Formula & Space group & System & Functional & Remark & Result & experiment \\
\hline
magnesium cadmium zinc telluride MgCdZn$_{2}$Te$_{4}$ & Cm & (010) face, film 11.0 angstroms in thickness & DFT (PBEsol) & - & calculated direct band gap 1.719 eV & - \\
TaRu$_{2}$Al intermetallic & P4/mmm & (110) face, film 8.8 angstroms in thickness & DFT (PBEsol) & doubtful: it includes the strain energy of another functional's geometry & surface formation energy 2.74 J/m^2 & - \\
tetragonal BiOI & P4/nmm & nanosheet, 2-layer & rev-vdW-DF2 & - & direction-averaged hole mass m$_{h}$ (harmonic mean) 0.507 mₑ & - \\
Cd$_{2}$PI & R3m & (11$\bar{2}$0) face, film 4.3 angstroms in thickness & HSE06@PBE & - & EA 3.15 eV & - \\
TiSiO$_{4}$ & Cmmm & (100) face, film 15.7 angstroms in thickness & DFT (PBE) & - & IP 7.47 eV & - \\
tungsten iridium oxide WIrO$_{4}$ & Cmmm & (010) face, film 10.0 angstroms in thickness & PET-OMAD-S (machine-learned potential) & - & surface formation energy 0.98 J/m^2 & - \\
hafnium zirconium molybdenum oxide Hf$_{2}$ZrMoO$_{8}$ & Amm2 & - & PBE0@PBE & - & calculated energy separation between the highest filled and lowest empty states 3.616 eV; maximum site-projected spin moment 1.659 μB & - \\
GeSiO$_{4}$ & Cmmm & (100) face, film 6.1 angstroms in thickness & HSE06@PBE & - & IP 9.60 eV & - \\
Ba$_{2}$PCl & R$\bar{3}$m & neutral P vacancy defect, 28 atoms per supercell & MS2 & - & calculated largest energy gap near the Fermi level 1.076 eV; calculated energy separation between the highest filled and lowest empty states 0.000 eV & - \\
MgGeN$_{2}$ & P3m1 & - & DFT (PBEsol) & - & volume per atom 12.0 Å³ per atom & - \\
Pb4HfZrSn2O12 & Amm2 & - & DFT (PBE) & - & electron band mass 0.44 mₑ & - \\
chalcopyrite AgGaS$_{2}$ & - & - & DFT-LDA & - & volume per atom 20.5 Å³ per atom & volume = 21.30 Å³/atom (diffraction) \\
indium aluminum phosphide InAl$_{2}$P$_{3}$ & P3m1 & neutral P vacancy defect (next to 3 Al and 1 In), 24 atoms per supercell & LAK & - & maximum site-projected spin moment 0.081 μB & - \\
beta-ZrSi & Cmcm & - & r2SCAN meta-GGA & - & average DOS within approximately ±0.4 eV of the Fermi level 0.321 states/eV per atom & - \\
lithium gallium sulfide LiGaS$_{2}$ & P3m1 & (11$\bar{2}$0) face, film 15.2 angstroms in thickness & DFT (PBE) & - & EA 4.35 eV & - \\
manganese zinc selenide MnZnSe$_{2}$ & P$\bar{3}$m1 & (10$\bar{1}$0) face, film 6.5 angstroms in thickness & DFT-LDA & - & average DOS within approximately ±0.2 eV of the Fermi level 0.229 states/eV per atom; near-E$_{F}$ spin polarization -30.48 %; maximum site-projected spin moment 4.521 μB & - \\
LaYO3 & P3m1 & Ti substituting for Y, under -1.2% of biaxial strain in the (0001) plane, 25% Ti & DFT (PBE) & - & cell spin magnetic moment 0.999 μB; maximum site-projected spin moment 0.372 μB & - \\
Li$_{4}$Zn$_{4}$As$_{3}$P & P$\bar{4}$3m & - & DFT (PBEsol) & - & direction-averaged hole mass m$_{h}$ (harmonic mean) 0.145 mₑ; G$_{Hill}$ 46.48 GPa; E$_{Hill}$ 111.8 GPa; Γ-point frequency of the computational cell's topmost phonon branch 385.0 cm⁻¹; ΔE$_{mix}$ vs. F$\bar{4}$3m LiZnP and F$\bar{4}$3m LiZnAs 3.441 meV/atom; polycrystalline Poisson's ratio ν (Hill average) 0.203 & - \\
SrAu2O4 & I41/a & - & revPBE & - & formation energy per atom -0.99 eV/atom & - \\
SnPb$_{2}$SiCGe$_{3}$ & Amm2 & (010) face, film 12.4 angstroms in thickness & DFT (PBEsol) & - & surface formation energy 0.81 J/m^2 & - \\
ScNbSi2 & Pmc21 & neutral Si vacancy (next to 4 Nb, 3 Sc and 2 Si), 32-atom cell & DFT (PBE) & - & average DOS within approximately ±0.4 eV of the Fermi level 0.432 states/eV per atom & - \\
tin sulfide SnS$_{2}$ & - & Se incorporated on the S sublattice in a sheet, 1 of 24 replaced & DFT (PBE) & - & EA 5.22 eV & - \\
hafnium niobium carbide HfNbC$_{2}$ & Pmmn & (010) face, film 6.9 angstroms in thickness & WC & - & average DOS within approximately ±0.2 eV of the Fermi level 0.279 states/eV per atom & - \\
B2 HfRu & - & - & DFT (PBEsol) & - & average DOS within approximately ±0.2 eV of the Fermi level 0.228 states/eV per atom; average Fermi velocity 7.347 10⁵ m/s & - \\
indium phosphide InP & - & film, in (110) orientation,, with a thickness of about 8 Å & DFT (PBEsol) & - & IP 5.23 eV & - \\
β-InSe & P6$_{3}$/mmc & nanosheet, 3-layer & PBE+D3(BJ) & - & EA 4.74 eV & InSe (layered, R3m): electron affinity = 4.45 eV (few layers) \\
molybdenum vanadium telluride MoVTe$_{4}$ & Pmma & - & DFT-LDA & - & calculated bandgap 0.00 eV & - \\
ZnSiO$_{3}$ & Cm & neutral Si on the Zn site (site 2 of 2), 30-atom simulation cell, with respect to the elemental phases & revPBE+D3 & doubtful: it includes the strain energy of another functional's geometry & E$_{f}$ -0.40 eV & - \\
indium aluminum oxide InAlO$_{3}$ & P6$_{3}$/mmc & (10$\bar{1}$0) face, film 8.5 angstroms in thickness & DFT (PBEsol) & - & average nearest-neighbor distance 1.906 angstrom; slab thickness between the outermost nuclei 7.662 angstrom; shortest interatomic contact 1.752 angstrom & - \\
Sn & Fm-3m & (110) surface, 8.5 Å film & BLYP & - & work function φ 3.72 eV & Sn (phase not stated): work function = 4.42 eV (polycrystal, not well substantiated, contact potential difference) \\
L21 FeCo$_{2}$Ge & - & Ni incorporated on the Co sublattice, 1 of 16 replaced & DFT (PBE) & - & average DOS within approximately ±0.4 eV of the Fermi level 0.774 states/eV per atom; near-E$_{F}$ spin polarization -46.57 %; cell spin magnetic moment 43.2 μB; maximum site-projected spin moment 2.869 μB & - \\
Zr$_{2}$CN & P$\bar{6}$m2 & O incorporated on the N sublattice, 1 of 8 replaced & DFT (PBEsol) & - & unit-cell edge length a 3.215 angstrom; cell parameter along the c axis 10.97 angstrom; average bond length at the dopant site (8 nearest neighbors) 2.441 angstrom; volume change per atom 0.036 % & - \\